Within PBE+D3(BJ), 3R-molybdenum diselenide (+1.5% biaxial strain in the (0001) plane) is found to have a lattice parameter a of 3.333 Å, a cell parameter along the c axis of 18.81 Å, a mass per unit volume of 6.990 g/cc, a mean NN distance of 2.538 Å, a min. Se–1NN distance of 2.537 Å and a first-shell Se bond distance (max.) of 2.539 Å. As measured, unstrained MoSe2 (3R, R3m) has a = 3.292, c = 19.392 Å. As measured, unstrained MoSe2 (hexagonal, P63/mmc) has a density of 6.9 g/cm³ (298 K).
Within DFT-PBEsol, trigonal Cd1 Mg1 O10 Zn8 in P3m1, no. 156 (+1% uniaxial strain along [1-100]) is found to have a lattice parameter a of 3.287 Å, a cell parameter along the c axis of 26.45 Å, a mass per unit volume of 5.542 g/cc, a mean NN distance of 1.984 Å, a min. O–1NN distance of 1.951 Å and a first-shell O bond distance (max.) of 2.216 Å.
Within DFT (r2SCAN), orthorhombic Al1 As5 Ga4 in Imm2, no. 44 (+1.5% uniaxial strain along [010]) is found to have a lattice parameter a of 4.009 Å, a unit-cell parameter b of 20.33 Å, a cell parameter along the c axis of 5.633 Å, a mass per unit volume of 4.922 g/cc, a mean NN distance of 2.456 Å and a min. Al–1NN distance of 2.452 Å.
CuAu-ordered GaAlAs2 in P-4m2, no. 115 was studied in DFT-PBE, where its lattice parameter a equals 4.062 Å, its cell parameter along the c axis equals 5.732 Å, its mass per unit volume equals 4.328 g/cc, its mean NN distance equals 2.483 Å, its min. Ga–1NN distance equals 2.491 Å and its first-shell Ga bond distance (max.) equals 2.491 Å.
Within DFT-PBE, trigonal S2 Se1 Zn3 in P3m1, no. 156 (+2.4% biaxial strain in the (11-20) plane) is found to have a lattice parameter a of 3.975 Å, a cell parameter along the c axis of 9.837 Å, a mass per unit volume of 4.271 g/cc, a mean NN distance of 2.404 Å, a min. Se–1NN distance of 2.457 Å and a first-shell Se bond distance (max.) of 2.524 Å.
An isolated sheet of Bi1 Sb3 Se2 Te4 was studied in DFT-PBE, where its lattice parameter a equals 4.255 Å, its unit-cell parameter b equals 7.384 Å, its mean NN distance equals 3.003 Å and its height difference Δz between the highest and lowest atoms equals 7.169 Å.
rock-salt lutetium monosulfide was studied in DFT-PBE, where its lattice parameter a equals 5.390 Å, its mass per unit volume equals 8.783 g/cc and its mean NN distance equals 2.695 Å. Experimentally, it has a = 5.35 Å (cubic).
Within DFT-PBEsol, monoclinic C4 Hf3 N1 Zr2 in Cm, no. 8 (-2% biaxial strain in the (100) plane) is found to have a lattice parameter a of 10.86 Å, a unit-cell parameter b of 3.196 Å, a cell parameter along the c axis of 7.827 Å, a mass per unit volume of 10.89 g/cc, a mean NN distance of 2.261 Å and a min. Zr–1NN distance of 2.268 Å.
In2BAs3 in P3m1 (+1% uniaxial strain along [0001]) was studied in DFT-PBEsol, where its lattice parameter a equals 3.983 Å, its cell parameter along the c axis equals 10.14 Å, its mass per unit volume equals 5.546 g/cc, its mean NN distance equals 2.360 Å, its min. In–1NN distance equals 2.556 Å and its first-shell In bond distance (max.) equals 2.636 Å.
Within DFT-PBE, Al2AsSb in R3m (-2% biaxial strain in the (11-20) plane) is found to have a lattice parameter a of 4.178 Å, a cell parameter along the c axis of 20.33 Å, a mass per unit volume of 3.998 g/cc, a mean NN distance of 2.509 Å, a min. Sb–1NN distance of 2.603 Å and a first-shell Sb bond distance (max.) of 2.646 Å.
Within rVV10, trigonal Mo4 S3 Te5 in P3m1, no. 156 is found to have a lattice parameter a of 3.451 Å, a cell parameter along the c axis of 26.99 Å, a mass per unit volume of 6.670 g/cc and a mean NN distance of 2.612 Å.
Within DFT-PBE, TaVTe8 in P422 (+1.2% biaxial strain in the (110) plane) is found to have a lattice parameter a of 6.594 Å, a cell parameter along the c axis of 6.989 Å, a mass per unit volume of 6.846 g/cc, a mean NN distance of 2.853 Å, a min. Te–1NN distance of 2.849 Å and a first-shell Te bond distance (max.) of 3.236 Å.
Within DFT-PBE, Hf2ZrTiN4 in Pmm2 (-2% biaxial strain in the (001) plane) is found to have a lattice parameter a of 3.121 Å, a unit-cell parameter b of 4.403 Å, a cell parameter along the c axis of 6.446 Å, a mass per unit volume of 10.35 g/cc, a mean NN distance of 2.196 Å and a min. N–1NN distance of 2.180 Å.
Within DFT-PBE, hexagonal N7 Nb6 Ta1 in P-6m2, no. 187 is found to have a lattice parameter a of 2.959 Å, a cell parameter along the c axis of 20.19 Å, a mass per unit volume of 9.075 g/cc and a mean NN distance of 2.234 Å.
orthorhombic Co3 Ni2 Si10 in Immm, no. 71 was studied in DFT-PBEsol, where its lattice parameter a equals 3.764 Å, its unit-cell parameter b equals 5.333 Å, its cell parameter along the c axis equals 18.84 Å, its mass per unit volume equals 5.049 g/cc, its mean NN distance equals 2.295 Å and its min. Co–1NN distance equals 2.288 Å.
orthorhombic Ca1 Lu1 Mn2 O6 in Pmc21, no. 26 was studied in PBE+U, where its lattice parameter a equals 7.536 Å, its unit-cell parameter b equals 5.279 Å and its cell parameter along the c axis equals 5.534 Å.
Within DFT-PBE, monoclinic Al1 Ga5 N6 in Cm, no. 8 (at 5 GPa) is found to have a lattice parameter a of 11.70 Å, a unit-cell parameter b of 3.175 Å, a cell parameter along the c axis of 7.543 Å, a mass per unit volume of 5.647 g/cc, a mean NN distance of 1.928 Å and a min. Ga–1NN distance of 1.940 Å.
Within DFT-PBE, westerveldite (iron arsenide) is found to have a lattice parameter a of 5.468 Å, a unit-cell parameter b of 3.275 Å, a cell parameter along the c axis of 6.045 Å, a mass per unit volume of 8.024 g/cc, a mean NN distance of 2.336 Å and a min. Fe–1NN distance of 2.336 Å. In experiments on FeAs (Pnma), a = 5.44, b = 3.371, c = 6.026 Å (diffraction, on the paper's own axes) and the density is 7.83 g/cm³.
HfTiV2O8 in Cmm2 (+2.4% uniaxial strain along [100]) was studied in DFT-PBE, where its lattice parameter a equals 6.682 Å, its unit-cell parameter b equals 6.635 Å, its cell parameter along the c axis equals 5.968 Å, its mass per unit volume equals 5.726 g/cc, its mean NN distance equals 1.913 Å and its min. V–1NN distance equals 1.835 Å.
Within DFT-PBE, orthorhombic C4 Co1 Sc3 in Immm, no. 71 (+1% biaxial strain in the (001) plane) is found to have a lattice parameter a of 3.461 Å, a unit-cell parameter b of 4.381 Å, a cell parameter along the c axis of 11.89 Å, a mass per unit volume of 4.454 g/cc, a mean NN distance of 1.875 Å and a min. Co–1NN distance of 2.073 Å. Experimentally, C4 Co1 Sc3 (orthorhombic high-temperature phase, Immm) has a = 3.395, b = 4.373, c = 11.993 Å (powder X-ray diffraction, on the paper's own axes).
B2 ScRu in Pm-3m was studied in DFT-PBE, where its lattice parameter a equals 3.213 Å, its mass per unit volume equals 7.309 g/cc, its mean NN distance equals 2.783 Å, its min. Ru–1NN distance equals 2.783 Å and its first-shell Ru bond distance (max.) equals 2.783 Å. Experiment gives it a = 3.203 Å (CsCl type) and a density of 7.4 g/cm³ (B2).
Within DFT (r2SCAN), rhombohedral As2 Cu3 K3 in R-3m, no. 166 (-3% biaxial strain in the (0001) plane) is found to have a lattice parameter a of 5.571 Å, a cell parameter along the c axis of 21.00 Å, a mass per unit volume of 4.040 g/cc, a mean NN distance of 2.719 Å, a min. K–1NN distance of 3.223 Å and a first-shell K bond distance (max.) of 3.852 Å.
Within DFT-PBEsol, cubic PrN (praseodymium nitride) in Fm-3m, no. 225 is found to have a lattice parameter a of 4.975 Å, a mass per unit volume of 8.355 g/cc and a mean NN distance of 2.488 Å. Experiment gives it a = 5.163 Å (B1) and a density of 7.46 g/cm³ (rock salt).
monoclinic Cu5 Ni1 in C2/m, no. 12 (-0.75% biaxial strain in the (001) plane) was studied in DFT-PBEsol, where its lattice parameter a equals 4.306 Å, its unit-cell parameter b equals 7.471 Å, its cell parameter along the c axis equals 4.349 Å, its mass per unit volume equals 9.441 g/cc, its mean NN distance equals 2.481 Å and its min. Ni–1NN distance equals 2.488 Å.
Within DFT-PBEsol, ScInN2 in R-3m (+3% biaxial strain in the (10-10) plane) is found to have a lattice parameter a of 3.236 Å, a cell parameter along the c axis of 16.04 Å, a mass per unit volume of 6.293 g/cc, a mean NN distance of 2.241 Å, a min. N–1NN distance of 2.226 Å and a first-shell N bond distance (max.) of 2.391 Å.
orthorhombic Nb1 O4 W1 in Pmn21, no. 31 was studied in DFT (r2SCAN), where its lattice parameter a equals 2.779 Å, its unit-cell parameter b equals 9.946 Å, its cell parameter along the c axis equals 4.965 Å, its mass per unit volume equals 8.246 g/cc and its mean NN distance equals 1.985 Å.
Within PBE+D3(BJ), trigonal S5 Se1 Sn3 in P3m1, no. 156 (-1.5% biaxial strain in the (0001) plane) is found to have a lattice parameter a of 3.641 Å, a cell parameter along the c axis of 17.74 Å, a mass per unit volume of 4.856 g/cc, a mean NN distance of 2.587 Å, a min. S–1NN distance of 2.574 Å and a first-shell S bond distance (max.) of 2.579 Å.
Within DFT-PBE, orthorhombic Al7 Fe5 Lu1 in Imm2, no. 44 is found to have a lattice parameter a of 5.002 Å, a unit-cell parameter b of 8.614 Å and a cell parameter along the c axis of 8.601 Å.
Within DFT-PBE, HfZrSi2O8 in C222 (-0.5% uniaxial strain along [100]) is found to have a lattice parameter a of 5.280 Å, a unit-cell parameter b of 9.918 Å, a cell parameter along the c axis of 5.317 Å, a mass per unit volume of 5.414 g/cc, a mean NN distance of 1.844 Å and a min. Zr–1NN distance of 2.013 Å.
Within DFT-PBE, orthorhombic Li1 Mn2 Na1 S4 in Pmm2, no. 25 (remark: not the ground state) is found to have a lattice parameter a of 3.479 Å, a unit-cell parameter b of 5.294 Å, a cell parameter along the c axis of 7.652 Å, a mass per unit volume of 3.158 g/cc, a mean NN distance of 2.458 Å and a min. Na–1NN distance of 2.664 Å.
tetragonal CuAl2 (copper dialuminide) in I4/mmm, no. 139 (+1.2% biaxial strain in the (001) plane) was studied in DFT (r2SCAN), where its lattice parameter a equals 2.777 Å, its cell parameter along the c axis equals 11.18 Å, its mass per unit volume equals 4.527 g/cc, its mean NN distance equals 2.612 Å, its min. Al–1NN distance equals 2.612 Å and its first-shell Al bond distance (max.) equals 2.908 Å. As measured, unstrained CuAl2 (θ' (tetragonal), I4/mmm) has a = 4.04 Å. As measured, unstrained CuAl2 (θ, I4/mcm) has a density of 4.36 g/cm³.
Within DFT-PBE, rhombohedral double perovskite Ba2BiTaO6 is found to have a lattice parameter a of 6.154 Å, a cell parameter along the c axis of 14.87 Å, a mass per unit volume of 7.771 g/cc, a mean NN distance of 2.198 Å and a shortest Bi–X distance (X any atom) of 2.367 Å.